DFT results

scheelite SrWO4 (space group I41/a) by r2SCAN -> volume 14.7 Å³/atom
ZnV3O8 (space group Iba2) by r2SCAN (remark: the magnetic order is undecided) -> magnetic moment 0.08 μB/atom
YZr<sub>3</sub>O (space group Pm-3m, #221), (221) facet by r2SCAN -> surface energy 1.41 J/m2
Bi<sub>24</sub>NbSb<sub>7</sub>Te<sub>48</sub> (space group P1, #1) by r²SCAN+rVV10 -> volume 35.6 Å³/atom
Ba3Lu2O6 (space group Cmce), neutral Lu vacancy, Lu-rich by r2SCAN -> formation energy 12.10 eV
Sm<sub>3</sub>Si<sub>6</sub>N<sub>11</sub> (space group P4bm, #100) by r2SCAN -> volume 12.2 Å³/atom
rock-salt tin arsenide (space group Fm-3m, #225) by r²SCAN+rVV10 -> calculated band gap 0.00 eV
Nb<sub>2</sub>Mn<sub>3</sub>Al (space group P6<sub>3</sub>/mmc, #194), (11-20) facet by r2SCAN -> surface energy 2.27 J/m2
SrCoSi (space group P4/nmm, #129) by r²SCAN+rVV10 -> density 4.30 g/cm³, energy above competing phases -4 meV/atom, cohesive energy 4.34 eV/atom, states at Fermi level 0.47 per eV per atom
GdMnAl<sub>4</sub> (space group Cmcm, #63), (112) facet by r2SCAN -> surface energy 1.19 J/m2
LaGa<sub>2</sub> (space group P6/mmm, #191), (10-11) facet by r2SCAN -> surface energy 0.99 J/m2
Sn<sub>3</sub>S<sub>4</sub> (space group C2/m, #12) by G0W0@r²SCAN (with r²SCAN's spin-orbit coupling added) -> calculated least direct gap by G0W0 with spin-orbit coupling 0.80 eV, calculated excess of the least direct gap over the band gap by G0W0 with spin-orbit coupling 0.00 eV
lithium aluminum selenide (space group Pna2<sub>1</sub>, #33) by HSE06 -> calculated band gap 4.18 eV [lab value: band gap = 3.6 eV (powder, optical band gap)]
LuTiSi (space group P4/nmm, #129) by r2SCAN -> calculated band gap 0.00 eV
Ho<sub>4</sub>Ga<sub>3</sub>Ge (space group Pmm2, #25) by r2SCAN (remark: 4f moments left out; the magnetic order is undecided) -> magnetic moment 0.13 μB/atom
Pd<sub>5</sub>AgSi (space group P4/mmm, #123) by r²SCAN+rVV10 -> mean surface energy of the equilibrium shape 1.787 J/m², share of the equilibrium shape on its main form of face 30 %, flatness of the equilibrium shape 1.07, elongation of the equilibrium shape 1, sphericity of the equilibrium shape 0.97, formation energy of a 5 nm particle -0.137 eV per atom
CaRu2B2 (space group I4/mmm) by r2SCAN -> shear modulus 48 GPa, Young's modulus 126 GPa
Zn<sub>8</sub>ScGa<sub>15</sub>O<sub>32</sub> (space group R-3m, #166) by r²SCANh -> volume 10.3 Å³/atom
Cd<sub>3</sub>BeTe<sub>4</sub> (space group I-42m, #121) by HSE06 -> calculated least direct gap 1.99 eV, calculated band gap with spin-orbit coupling 1.69 eV, density 5.64 g/cm³, energy above competing phases 23 meV/atom
La<sub>11</sub>V<sub>4</sub>O<sub>26</sub> (space group P-1, #2) by r2SCAN -> formation energy -3.46 eV/atom
BaGaAlTe4 (space group P4/nbm), (111) surface by r2SCAN (remark: on (111), next to Al and Te) -> barrier to splitting gaseous H2 in r2SCAN 0.91 eV, barrier to splitting adsorbed H2 in r2SCAN 0.99 eV, transition-state energy for splitting H2 in r2SCAN 0.91 eV, energy of H2's fragments side by side in r2SCAN 0.40 eV
AgZn<sub>2</sub>InS<sub>4</sub> (space group I-42m, #121) by PBEsol with ACBN0's U's -> mean U of the most electronegative anion's p shell by ACBN0 3.1 eV
In<sub>6</sub>Se<sub>7</sub> (space group P2<sub>1</sub>/m, #11) by r2SCAN -> formation energy -0.65 eV/atom
Mg4Al3Os(HPO4)4(PO4)4·8H2O (space group P1) by r2SCAN -> volume 9.8 Å³/atom